{"compound": "VMg2N3", "space_group": "Cmc2_1", "method": "DD-r2SCANH", "DD-r2SCANH minimum direct gap minus fundamental gap [eV]": 0.36}
{"compound": "In2CuTe3I", "space_group": "Cm", "method": "r2SCAN+rVV10", "net magnetic moment μ [μB per atom]": 0.0}
{"compound": "RhSb", "space_group": "Pnma", "method": "DFT (r2SCAN)", "G-modulus [GPa]": 64, "elastic modulus (E) [GPa]": 167}
{"compound": "Ba2PBr", "space_group": "R-3m", "method": "hybrid DFT (HSE06)", "calculated lowest direct bandgap [eV]": 1.88}
{"compound": "Cs2TiBr6", "space_group": "Fm-3m", "method": "hybrid DFT (HSE06)", "calculated lowest direct bandgap [eV]": 2.74}
{"compound": "NbMg2N3", "space_group": "Cmc2_1", "method": "DD-r2SCANH with spin-orbit coupling", "DD-r2SCANH minimum direct gap minus fundamental gap [eV]": 0.16}
{"compound": "chalcopyrite copper aluminium diselenide", "method": "hybrid DFT (HSE06)", "calculated lowest direct bandgap [eV]": 2.28, "lab value": "band gap = 2.6 eV"}
{"compound": "parkerite-type Bi2Rh3Se2", "method": "DFT (r2SCAN)", "G-modulus [GPa]": 27, "elastic modulus (E) [GPa]": 69}
{"compound": "Sr2PI", "space_group": "R-3m", "method": "r2SCAN+rVV10", "K_0 [GPa]": 33}
{"compound": "Ca2BiBr", "space_group": "R-3m", "method": "hybrid DFT (HSE06)", "calculated E_g [eV]": 1.1}
{"compound": "Ga2BeS4", "space_group": "I-42m", "method": "DD-RSH-CAM with spin-orbit coupling", "calculated E_g [eV]": 4.0}
{"compound": "Heusler MnCo2Si", "system": "transition: Curie", "method": "r2SCAN linear response, Monte Carlo", "Curie temperature from linear-response exchange parameters [K]": 1221, "lab value": "Curie temperature = 983 K (full-Heusler)"}
{"compound": "chalcopyrite CuGaS2", "space_group": "I-42d", "method": "hybrid DFT (HSE06)", "calculated lowest direct bandgap [eV]": 2.15, "lab value": "band gap = 2.5 eV (chalcopyrite)"}
{"compound": "Ca2AsBr", "space_group": "R-3m", "method": "r2SCAN+rVV10", "formation energy per atom [eV/atom]": -1.8}
{"compound": "NaBiSe2", "space_group": "R-3m", "method": "r2SCAN+rVV10", "mean atomic volume [Å^3/atom]": 26}
{"compound": "Sr2SbBr", "space_group": "R-3m", "method": "r2SCAN+rVV10", "G-modulus [GPa]": 16, "elastic modulus (E) [GPa]": 40}
{"compound": "BiLiSe2", "space_group": "R-3m", "method": "DFT (r2SCAN)", "ion-clamped dielectric constant (r²SCAN)": 10.59}
{"compound": "Zn2PN3", "space_group": "Cmc2_1", "method": "DFT (r2SCAN)", "mean atomic volume [Å^3/atom]": 10}
{"compound": "MgIn2S4", "space_group": "I-42m", "method": "DFT (r2SCAN)", "density [g/cm3]": 3.57, "E_hull (compound itself excluded from the hull) [meV per atom]": 42, "atomization energy per atom [eV/atom]": 3.62, "lab value": "MgIn2S4 (spinel, Fd-3m): density = 4.132 g/cm³ (X-ray density)"}
{"compound": "BiBa2Cl", "space_group": "R-3m", "method": "hybrid DFT (HSE06)", "calculated E_g [eV]": 1.2}
{"compound": "Sr2SbCl", "space_group": "R-3m", "method": "hybrid DFT (HSE06)", "calculated E_g [eV]": 1.6}
{"compound": "Ba2PCl", "space_group": "R-3m", "method": "r2SCAN+rVV10", "mean atomic volume [Å^3/atom]": 35, "lab value": "volume = 35.15 Å³/atom (diffraction)"}
{"compound": "vacancy-ordered double perovskite rubidium hexabromotitanate(IV)", "method": "DD-r2SCANH with spin-orbit coupling", "calculated E_g [eV]": 3.5}